Calculated properties

We ran PBEsol on Mg2ZnAsClI2 (Pm) and found that its average volume per atom is 31.0 Å³/atom. When MoAs (P4/nmm) (on the lattice of MoSi) is calculated with LDA, the mean density of states in a window of roughly ±0.2 eV centred on EF is 0.454 states/eV per atom and the mean Fermi speed is 5.950 10⁵ m/s. We ran PBEsol on MgCu2SiSeTe3 (Cm) (+2.25% biaxial strain in the (001) plane) and found that its average volume per atom is 26.0 Å³/atom. When Sc5SbP4 (Immm) is calculated with PBEsol, the mean density of states in a window of roughly ±0.2 eV centred on EF is 0.175 states/eV per atom, the shear modulus (VRH average) is 56.18 GPa, the E_Hill is 140.9 GPa, the isotropic Poisson ratio (VRH) is 0.254, the aggregate compressional wave velocity VP is 6.489 km/s and the polycrystalline shear wave velocity is 3.727 km/s. We ran r²SCAN on Rb2MoI4Br2 (I4/mmm) and found that its net magnetic moment μ is 0.22 μ_B/atom. We ran r2SCAN+D3(BJ)-ATM on HfGeO4 (I4_1/amd) and found that its effective mass of electrons is 0.47 m0. We ran PET-MAD-S 1.6 (machine-learned potential) on Ti3ZrRu4 (Pmmm) (remark: without LO-TO splitting) and found that its top zone-centre optical mode is 268 1/cm. When Ca2AuIn (P4/mmm) is calculated with PET-MAD-S 1.6 (machine-learned potential), the ΔHf is -0.70 eV atom⁻¹. When Ir3Co (Pm-3m) (on the lattice of Ir3Rh) is calculated with LDA, the net magnetic moment μ is 0.00 μ_B/atom. We ran PET-MAD-S 1.6+D3(BJ) (machine-learned potential) on MgV2O6 (C2/m) (-0.8% biaxial strain in the (001) plane) and found that its average volume per atom is 12.5 Å³/atom. As measured, unstrained MgV2O6 (C2/m) has a volume of 11.28 Å³/atom (diffraction). We ran r²SCAN on Ga4AlP2BiSb2 (Cm) and found that its average volume per atom is 25.6 Å³/atom. We ran PBEsol on Ca3N2 (P6_3/mmc) and found that its shear modulus (VRH average) is 31.26 GPa, its E_Hill is 81.89 GPa, its c11 is 115.2 GPa, its c12 is 71.87 GPa and its c13 is 43.14 GPa. We ran PBEsol on Sc2RuSn (P4/mmm) and found that its lowest zone-centre optic mode frequency (negative when imaginary) is 88.28 1/cm, its e-ph resistivity at room temperature (I ∥ ab) is 21.00 μΩ cm, its e-ph resistivity at room temperature (I ∥ c) is 24.68 μΩ cm, its electron-phonon interaction constant lambda is 0.282 and its electron MFP at room temperature is 10.87 nm. We ran r²SCAN on TaNiSi (F-43m) (+1% biaxial strain in the (001) plane) (remark: doubtful) and found that its room-temperature resistivity is 71.9 μΩ cm. When YMnPb (P63/mmc) is calculated with HSE06, the polycrystalline shear wave velocity is 2.236 km/s and the Debye temperature from elastic wave velocities is 253.4 K. When Mg2HgZn2Te5 (R3m) is calculated with PET-OMat-S (machine-learned potential), the shear modulus (VRH average) is 14.65 GPa, the E_Hill is 38.77 GPa, the c11 is 56.39 GPa, the c12 is 28.20 GPa, the c13 is 23.11 GPa and the c33 is 67.92 GPa.